formula	symmetry	system	functional	remark	result	experimental value
YSc2In3Te6	#12	-	DFT-r2SCAN	-	cell length a 7.449 Å; cell parameter along the b axis 12.89 Å; cell length c 8.370 Å; mass density 5.578 g/cc; mean nearest-neighbour distance 3.071 Å; lattice angle β of the conventional cell 107.2 degrees	-
MoCo3Si4	#146	-	DFT-r2SCAN	-	cell length a 6.377 Å; cell length c 8.013 Å	-
Ti6Ga2O	#225	-	DFT-HSE06	-	electron effective mass m* 0.32 m_e	-
Mg3CdTe4	P-4m2	I substituting for Te (next to 2 Cd and 2 Mg), 1 in 16	DFT-PBEsol	-	calculated widest DOS gap near the Fermi level EF 1.700 eV; calculated E_gap (HOMO-LUMO) 0.000 eV	Mg3CdTe4 (alloy, F-43m): band gap = 2.8 eV (film)
Ca5Pd2Ge	#69	Cu substituting for Pd (Cu(Pd)), 1-in-8 replacement	DFT-r2SCAN	-	density of states within about 0.4 eV of the Fermi energy 0.512 states/eV per atom	-
Cs6Cd6SCl11Br6	#12	-	evGW0@r2SCAN	-	calculated widest DOS gap near the Fermi level EF 2.869 eV; calculated E_gap (HOMO-LUMO) 2.869 eV	-
Mo2S2SeTe	#6	two-dimensional crystal, 2 ML	TASK	doubtful	electron affinity χ 3.5 eV	-
Ga3Al5P4As4	#160	neutral As monovacancy (V(As)) (next to 1 Al and 3 Ga), 48-atom supercell	DFT-HSE06	-	calculated E_gap (HOMO-LUMO) 0.000 eV	-
(010) MgTe surface	#59	thickness t = 21.0 Å	BLYP	-	VBM depth below vacuum 5.3 eV	-
Pd3In	P63/mmc	neutral In-on-Pd antisite, 24-atom cell	DFT-r2SCAN	-	average outward relaxation of the first-neighbor shell around the defect 0.021 Å; largest displacement magnitude among host-lattice atoms 0.162 Å	-
Ba2ZnIn	#139	-	MACE-MPA-0 (machine-learned potential)	-	polycrystalline longitudinal elastic wave velocity vl 3.073 km/s; transverse elastic wave velocity in the polycrystal 1.813 km/s; θD^el 179.7 K	-
GaAlSSe2	#9	neutral Se monovacancy (V(Se)) (next to 2 Al and 1 Ga), 30-atom supercell, referenced to the pure elements	MS1	doubtful: it includes the strain energy of another functional's geometry	ΔEf 3.2 eV	-
CrFe3Sb4	P-3m1	-	PBEsol+DMFT	-	largest long-lived d-shell local moment in the paramagnetic state 3.506 μB; maximum equal-time d-shell moment 3.731 μB	-
IrPt2	P-3m1	(10-10) surface, 16.7 Å film	MS0	doubtful: it includes the strain energy of another functional's geometry	specific surface energy 2.3 J/m^2	-
SnGe4Si	Pm	Sb substituting for Sn (next to 3 Ge and 1 Si), 1 in 4	DFT-HSE06	doubtful: it includes the strain energy of another functional's geometry	energy of substitution 0.7 eV	-
Na5NpO6	#12	neutral Na monovacancy (V(Na)) (site 2 of 3), 36-atom supercell	HSE03	-	net spin magnetization integrated over the cell 1 μB; largest single-site spin moment (m_max) 0.130 μB	-
Z phase (NbCrN)	-	(101) facet, thickness t = 5.5 Å	DFT-PBEsol	-	density of states within about 0.2 eV of the Fermi energy 0.814 states/eV per atom	-
Li2MgI4	Cmmm	neutral I vacancy (5-fold site), 42-atom cell	AM05	-	calculated widest DOS gap near the Fermi level EF 2.497 eV; calculated E_gap (HOMO-LUMO) 0.726 eV	-
(110) MgCu2SnSe4 surface	#31	thickness t = 10.6 Å	r2SCAN+rVV10	-	VBM depth below vacuum 5.0 eV	-
Ba4Zr3O10	I4/mmm	Br substituting for O (site 3 of 4), 1 in 20	MS0	doubtful: it includes the strain energy of another functional's geometry	energy of substitution 4.5 eV	-
Na4AgCl5	R-3m	(11-20) surface, 7.9 Å film	DFT-HSE06	doubtful: it includes the strain energy of another functional's geometry	specific surface energy 0.3 J/m^2	-
Ta2VRu5	#55	-	optB88-vdW	doubtful: it includes the strain energy of another functional's geometry	E_form -0.4 eV/atom	-
SrIr2O6	#162	-	PBEsol+SOC	-	net magnetization 0.0 μB/atom	-
Sr2ZnIn2	#12	-	vdW-DF3-opt1	-	density of states within about 0.4 eV of the Fermi energy 0.682 states/eV per atom	-